Crystal	Symmetry	Case	Theory	Remark	Result	measured
(331) monoclinic W2O5 surface	C2/c	-	r2SCAN	-	workfunction 4.7 eV	-
reidite-type HfSiO4	-	-	HSEsol	-	atomic volume 10 Å³ per atom	HfSiO4 (I41/amd): volume 10.73 Å³/atom (diffraction)
monoclinic Li4Sr3CaGa3AlN8	Pm	-	r2SCAN	-	formation energy -0.9 eV/atom	-
cubic Ba3Sc2W2O12	Pn-3m	ion: Cu, by: interstitial, directions: 1	r2SCAN (on a learned potential's structures, which DFT didn't relax again where its forces were small, with any size correction from that potential's own relaxations)	-	interstitial Cu migration barrier along the lowest-energy path 3.74 eV	-
(01-12) rhombohedral Ag4ScSn3Te8 surface	R-3m	slab: large	the study of adsorption in BEEF-vdW (on RPBE's structures)	-	BEEF-vdW ensemble uncertainty in the H adsorption energy 0.21 eV	-
orthorhombic Na2Te2O7	Imma	-	r2SCAN	-	atomic volume 12 Å³ per atom	-
rhombohedral NiSi3	R-3m	-	r2SCAN	-	bulk elastic modulus 129 GPa	-
hexagonal CsScTe2	P6_3/mmc	-	r2SCAN+rVV10	-	atomic volume 35 Å³ per atom	-
monoclinic GeO2	C2/c	-	HSE06	-	formation energy -1.6 eV/atom	GeO2 (phase not stated): formation enthalpy -536.8 kJ/mol (298 K)
FeGa(AsO4)2	P3221	-	r2SCAN+U	-	shear modulus 18 GPa; Young modulus 46 GPa	-
Ce2Gd4NiO12	P-1	(10-2) surface, on: anion	r2SCAN	-	energy of adsorption Ead of H bound to an anion -2.15 eV	-
monoclinic GaWO4F	C2/c	-	r2SCAN	-	ρ 5.41 g/cm³; E_hull (compound itself excluded from the hull) 45 meV per atom; cohesive energy (E_coh) 5.62 eV/atom	-
Cu2TiO3	C2/m	-	r2SCAN+U	-	E_hull (compound itself excluded from the hull) 80 meV per atom	-
(331) cubic KLiBaSrH6 surface	F-43m	-	r2SCAN	perhaps lowered by a distortion	surface formation energy 0.3 J/m²	-
monoclinic La2TeO6	P2_1	-	r2SCAN	-	shear modulus 44 GPa; Young modulus 116 GPa	-
orthorhombic Ca8In2O11	Cmcm	-	r2SCAN	-	magnetic moment 0.0 Bohr magnetons per atom	-
(001) tetragonal Ni5GeB2 surface	I4/mcm	slab: large	RPBE	-	RPBE-calculated adsorption energy E_ads for COOH 0.16 eV; RPBE-calculated adsorption energy E_ads for HCOO -0.58 eV; E_ads(COOH) − E_ads(HCOO) (RPBE) 0.74 eV	-
tetragonal LaPd6Sn	P4/mmm	-	r2SCAN	-	atomic volume 17 Å³ per atom	-
Ni5OF8	P-1	-	r2SCANh	-	magnetic moment 0.0 Bohr magnetons per atom	-
orthorhombic CsNd12Co12Si12	Cmmm	-	r2SCAN+rVV10	-	atomic volume 22 Å³ per atom	-
cubic CsSc26C20	Fm-3m	-	r2SCAN	-	ρ 3.61 g/cm³; E_hull (compound itself excluded from the hull) 177 meV per atom; cohesive energy (E_coh) 5.93 eV/atom; density of states at the Fermi energy 0.59 per eV per atom	-
Ca3GeSe2S2	Cm	-	G0W0 from r2SCAN (with r2SCAN's spin-orbit coupling added)	-	calculated smallest direct gap from G0W0 with spin-orbit coupling 1.70 eV; calculated Eg,dir − Eg (G0W0+SOC) 0.00 eV	-
monoclinic SrNiO3	C2/m	-	r2SCAN+U	-	ρ 5.53 g/cm³; E_hull (compound itself excluded from the hull) 48 meV per atom	-
triclinic CuIr7O17	P-1	-	r2SCAN	-	formation energy -0.8 eV/atom	-
(101) orthorhombic ZrCoGe surface	Pnma	-	r2SCAN	-	surface formation energy 1.7 J/m²	-
monoclinic CsSc4Se6	P2/m	-	r2SCAN	-	ρ 4.22 g/cm³; E_hull (compound itself excluded from the hull) 21 meV per atom; cohesive energy (E_coh) 4.82 eV/atom; density of states at the Fermi energy 0.31 per eV per atom	-
MgBeAlF7	P213	-	r2SCAN+U, scaled to measurement	-	Mn²⁺ luminescence energy from r2SCAN+U 2.51 eV	-
orthorhombic Gd2Bi4O9	Ibam	-	r2SCAN	-	bulk elastic modulus 44 GPa	-
(121) orthorhombic Pd2AlO6 surface	Pbcn	-	r2SCAN	-	workfunction 6.6 eV	-
tetragonal Cs2Sr2Ta3O10	I4/mmm	-	r2SCAN+rVV10	-	bulk elastic modulus 99 GPa	-
tetragonal CaSiP2	I-42d	-	r2SCAN	-	atomic volume 22 Å³ per atom	-
tetragonal W13InAs2	P4/mmm	-	r2SCAN	-	formation energy 0.0 eV/atom	-